## NiSnSb2 (R3m), (11-20) slab, 6.3 Å thick film
DFT (LDA) results
surface formation energy: 0.4 J/m²

## Ga3PSb2 (Imm2)
DFT-PBE results
average volume per atom: 27 Å³ per atom

## AlCu (R-3m), (10-10) slab, 6.4 Å thick film
DFT-PBE results
work function Φ: 4.3 eV

## VCoNiSi3 (R3m)
DFT-PBE results
remark: doubtful: it includes the strain energy of another functional's geometry
ΔH_f: -0.4 eV atom⁻¹

## Ba2ZnTeO6 (Fm-3m)
DFT-PBEsol results
a-axis lattice constant: 8.142 angstrom

## Ge5SiN8 (Pm), Bi incorporated on the Ge sublattice (site 1 of 5), 1 out of 10
B3LYP results
remark: doubtful: a missing or small moment may come from starting with too little spin, or none
calculated maximum gap around the Fermi energy: 1.523 eV
cell spin magnetic moment: 0.000 Bohr magnetons
highest spin magnetic moment among all atomic sites: 0.000 Bohr magnetons

## Ge4BiSb3Te10 (Pm)
DFT (r2SCAN) results
remark: doubtful: the k-mesh, or the interpolation on it, may be too coarse
avg. distance from Sb to its 6 NNs: 3.100 angstrom
avg. distance from Bi to its 6 NNs: 3.170 angstrom

## 6R-tantalum(IV) selenide, 2D form, 2 monolayers
DFT-PBE results
remark: doubtful
work function Φ: 5.4 eV
lab value: TaSe2 (P63/mmc): work function 5.5 eV (film, 4 layers, in-situ ultraviolet photoemission)

## 1T-HfS2 (P-3m1), sheet, 4 layers
DFT (LDA) results
calculated band-gap energy: 1.0 eV
lab value: bulk HfS2 (1T octahedral layered, P-3m1): band gap 1.96 eV

## CsI3 (caesium triiodide) (Pnma), (010) slab, 10.2 Å thick film
PET-OMAD-S (machine-learned potential) results
surface formation energy: 0.0 J/m²

## ZnSnO3 (C2/m), (001) surface, 11.8 Å film
PBE+U results
remark: doubtful: it includes the strain energy of another functional's geometry
surface formation energy: 0.7 J/m²

## NiPdSi (F-43m), (110) surface, 7.8 Å film
DFT-PBEsol results
mean density of states in a window of roughly ±0.2 eV centred on E_F: 0.619 states/eV per atom

## ScIn3Ga4N8 (P1)
PET-MAD-S 1.6 (machine-learned potential) results
bulk modulus K: 159 GPa

## MoAl12 (Im-3)
DFT (r2SCAN) results
mean density of states in a window of roughly ±0.4 eV centred on E_F: 0.306 states/eV per atom

## PdPtTe2 (C2/m)
DFT-PBE results
ΔH_f: -0.3 eV atom⁻¹

## RuPtCu2Al4 (Cmm2)
DFT (LDA) results
mean density of states in a window of roughly ±0.4 eV centred on E_F: 0.098 states/eV per atom